tetragonal Na3MoO5 in P42/ncm | r²SCAN+U | bulk modulus B 43 GPa
tetragonal Pt8Zn in I4/mmm | r2SCAN meta-GGA | bulk modulus B 257 GPa
rhombohedral Rb3Tl4I7 in R3 | r2SCAN meta-GGA | bulk modulus B 14 GPa
orthorhombic antiperovskite Ba3SiO | r²SCAN+rVV10 | bulk modulus B 43 GPa
SiSF2 in Amm2 | r²SCAN+rVV10 | bulk modulus B 20 GPa
MgSi4C4O in P3m1 | r²SCAN+rVV10 | bulk modulus B 212 GPa
Al2Te2Se in Cc | r²SCAN+rVV10 | bulk modulus B 30 GPa
LiBa2AgTe2F2 in Pccm | r2SCAN meta-GGA | bulk modulus B 42 GPa
Al4GeO8 in F-43m | r2SCAN meta-GGA | bulk modulus B 167 GPa
trigonal K2Sc6Se3S6 in P-31m | r2SCAN meta-GGA | bulk modulus B 49 GPa
tetragonal Au3Zn in I4/mmm | r2SCAN meta-GGA | bulk modulus B 147 GPa
tetragonal Ti2Zn5Al in I4/mmm | r2SCAN meta-GGA | bulk modulus B 115 GPa
orthorhombic Ac3SbAsN in Pnma | r²SCAN+rVV10 | bulk modulus B 42 GPa
trigonal ordered ZnTe0.25Se0.75 in P3m1 | r²SCAN+rVV10 | bulk modulus B 63 GPa
hexagonal Zr6CuAu2 in P-62m | r2SCAN meta-GGA | bulk modulus B 121 GPa
tetragonal Al4GeP3 in P-4m2 | DFT (PBEsol) | bulk modulus B 77 GPa
tetragonal Al2SiO2N2 in P4122 | r2SCAN meta-GGA | bulk modulus B 254 GPa
Ti4Au4N3 in R-3m | r2SCAN meta-GGA | bulk modulus B 192 GPa
cubic Sr3PbSe3S in Pm-3m | r²SCAN+rVV10 | bulk modulus B 50 GPa
trigonal Hf5TlPbB8 in P3m1 | r2SCAN meta-GGA | bulk modulus B 138 GPa
InTe in R3m | r²SCAN+rVV10 | bulk modulus B 23 GPa; vs experimental value: InTe (I4/mcm): bulk modulus = 28.7 GPa (high-pressure diffraction)
Fe2As in Amm2 | r2SCAN meta-GGA | bulk modulus B 113 GPa; vs experimental value: Fe2As (P4/nmm): bulk modulus = 168.6 GPa (high-pressure synchrotron X-ray diffraction)
BaAl3Si in P4/nmm | r2SCAN meta-GGA | bulk modulus B 58 GPa
monoclinic Nb31Se4S4 in C2/m | r2SCAN meta-GGA | bulk modulus B 102 GPa